According to DFT (r2SCAN), LiGaSiO₄ [Imma] has a volume of 8.8 Å³/atom. Experimentally, LiGaSiO4 (R3) has a volume of 11.64 Å³/atom (diffraction).
According to DFT (r2SCAN), PbBi [P-6m2] has an E_f of 0.09 eV/atom.